monoclinic CCl₃F₃Si in C2/m, No. 12, +1.6% uniaxial strain along [100] / HSE06+D3 / a-axis lattice constant 12.06 angstrom / cell length b 9.333 angstrom / lattice parameter c 6.316 angstrom / density 1.905 g cm⁻³ / mean nearest-neighbour distance 1.669 angstrom / smallest first-neighbour distance of chlorine 2.008 angstrom [expt.: CCl3F3Si (C2/m): a = 11.644, b = 9.383, c = 6.227 Å (single crystal, single-crystal X-ray diffraction, on the paper's own axes)]